First-principles data

HSE06 run on Y3MoO6 in R-3 finished: largest atomic moment = 1.76 μB, magnetisation = 0.00 T, lead of parallel spins over the best other order = -2 meV per magnetic atom
r²SCAN, against HSE06's band edges run on zinc gallium oxide Zn2Ga2O5 in No. 160, Zn interstitial finished: defect's deepest level, from the nearer band edge = 0.80 eV
r²SCAN+rVV10 run on CuAl2-type Ta2Ni finished: density = 15.19 g/cm³, energy above competing phases = -58 meV/atom, cohesive energy = 7.45 eV/atom, states at Fermi level = 0.84 per eV per atom
the study of adsorption in HSE06 (starting from r²SCAN's structures) run on ordered Sr0.5Ca0.5CO3(0 1 0) surface in No. 26 finished: adsorption energy of CO by HSE06 = -0.20 eV
RPBE run on Pt3CuZn4 intermetallic in No. 139, (1 1 4) slab finished: adsorption energy of H by RPBE = -0.29 eV, adsorption energy of S by RPBE = -0.92 eV, adsorption energy of H less that of S by RPBE = 0.64 eV
r2SCAN run on Y2Fe2Co15 intermetallic in No. 166 finished: mean energy of a set of vacancies = 1.81 eV
r2SCAN run on chromium niobium oxide Cr2NbO6 in No. 136 finished: elongation of the equilibrium shape = 1.4, flatness of the equilibrium shape = 1, mean surface energy of the equilibrium shape = 1.17 J/m², formation energy of a 5 nm particle = -2.424 eV per atom, sphericity of the equilibrium shape = 0.92, share of the equilibrium shape on {001} = 0.0 %
r²SCAN (on a learned potential's structures, which DFT didn't relax again where its forces were small, with any size correction from that potential's own relaxations) run on ZnGa2GeO6 in No. 146 finished: migration barrier for O by vacancies in all three directions = 1.66 eV
r²SCAN+rVV10 run on In2TeSe in P-3m1 finished: formation energy = -0.53 eV per atom
r2SCAN run on gadolinium iron boride GdFeB4 in No. 55 finished: bulk modulus = 192 GPa
HSE06 run on barium molybdenum nitride Ba3MoN4 in No. 61 finished: net magnetic moment = 0.00 μB per atom
r2SCAN run on Dy2O3 in P-3m1 finished: volume = 13.4 Å³ per atom [experiment: Dy2O3 (Ia-3): volume 15.01 Å³/atom (diffraction)]